Calculated properties

With r2SCAN0, we obtain for Mg3BN3 (P4/mmm) a theoretical energy gap of 2.3 eV. Calculations on CaScZn4 (Pmmm, orthorhombic) (biaxially strained by -1% in the (001) plane) with vdW-DF2 yield a theoretical energy gap of 0.0 eV. Calculations on moissanite-6H (carborundum) (+2.4% biaxial (0001) strain at constant perpendicular cell length) with DD-PBE0 yield a theoretical energy gap of 2.8 eV. Experiment gives unstrained SiC (6H, P63mc) a band gap of 3.03 eV (300 K). Calculations on Ca2MgS3 (P-3m1, trigonal) with PBEsol+D3(BJ) yield a theoretical energy gap of 2.3 eV. With r2SCAN, we obtain for RaSrBr4 (R-3m, rhombohedral) (+3% biaxial (0001) strain at constant perpendicular cell length) a theoretical energy gap of 4.6 eV. Calculations on Pd4Al3 (Immm, orthorhombic) with HISS yield a theoretical energy gap of 0.0 eV. Calculations on TiWCoPt (Pmmm, orthorhombic) with HSE06 yield a theoretical energy gap of 0.0 eV. Calculations on Zr3AgZn2 (P4/mmm, tetragonal) (biaxially strained by -1.6% in the (001) plane) with r2SCAN yield a theoretical energy gap of 0.0 eV. With HISS, we obtain for Hg2IrCu3 (R-3m, rhombohedral) a theoretical energy gap of 0.0 eV. With BLYP, we obtain for tetragonal diplatinum silicide (biaxially strained by -2.4% in the (100) plane) a theoretical energy gap of 0.0 eV. With HSE06, we obtain for GaAsO4 (Cmmm) a theoretical energy gap of 2.7 eV. With GW (G0W0@r2SCAN), we obtain for NaFeO6I (P312, trigonal) a theoretical energy gap of 1.9 eV. Calculations on SnLa2TiO6 (P2_1/c, monoclinic) with PBEsol yield a theoretical energy gap of 1.0 eV. Calculations on Sc3H2FBr3I3 (Cm, monoclinic) with rVV10 yield a theoretical energy gap of 2.1 eV. Calculations on ZrSnPtSe6 (Cm, monoclinic) with DD-r2SCANH+SOC yield a theoretical energy gap of 1.2 eV. With optB86b-vdW, we obtain for scheelite strontium tungsten oxide (+1.5% axial strain along [110] at fixed cross-section) a theoretical energy gap of 4.5 eV. Calculations on Cs2Al2As2S (C2/m, monoclinic) (6 GPa) with B3LYP yield a theoretical energy gap of 2.8 eV. With HSE06, we obtain for Zr2VAl3 (R-3m, rhombohedral) (ε_[0001] = -1.2%, uniaxial) a theoretical energy gap of 0.0 eV. With HSE06, we obtain for RhAl3S6 (R-3, rhombohedral) (+1.6% axial strain along [0001] at fixed cross-section) a theoretical energy gap of 2.0 eV. Calculations on KCa2InCl6 (R3, rhombohedral) with TASK yield a theoretical energy gap of 5.5 eV. With rVV10, we obtain for NbV3S10 (Pm, monoclinic) a theoretical energy gap of 0.2 eV. Calculations on Mg2Cd2ZnTe5 (R3m, rhombohedral) (under +3.38% shear between [0001] and [1-100]) with HSE12 yield a theoretical energy gap of 2.3 eV. Calculations on MgZn2In2O6 (R3m, rhombohedral) with HSE06 yield a theoretical energy gap of 2.6 eV. With HSE12s, we obtain for W2CuCS2 (P3m1, trigonal) (lattice fixed to that of Nb2CuCS2) a theoretical energy gap of 0.0 eV. With LDA (VWN), we obtain for FrCsKLaI6 (F-43m) a theoretical energy gap of 3.1 eV. Calculations on In5P3As2 (C2) with HSE06 yield a theoretical energy gap of 1.0 eV. In experiments on In5P3As2 (alloy, F-43m), the band gap is 0.93 eV (film, 4 K, photoluminescence). Calculations on GaAl3N3As (Cm, monoclinic) (4 GPa) with rVV10 yield a theoretical energy gap of 0.0 eV. Calculations on Sc3Co2Pd (P4/mmm, tetragonal) with HSE12 yield a theoretical energy gap of 0.0 eV. With HSE06, we obtain for Mo3Se4TeS (Cm, monoclinic) a theoretical energy gap of 0.7 eV. With vdW-DF-cx, we obtain for InGa2AlAs4 (I-4, tetragonal) a theoretical energy gap of 0.4 eV. With r2SCAN, we obtain for Hg5Se4Te (R3m, rhombohedral) (ε_[0001] = +1.2%, uniaxial) a theoretical energy gap of 0.0 eV. With r2SCAN0, we obtain for HfTiS4 (P-3m1, trigonal) (biaxially strained by +2.4% in the (0001) plane) a theoretical energy gap of 2.0 eV.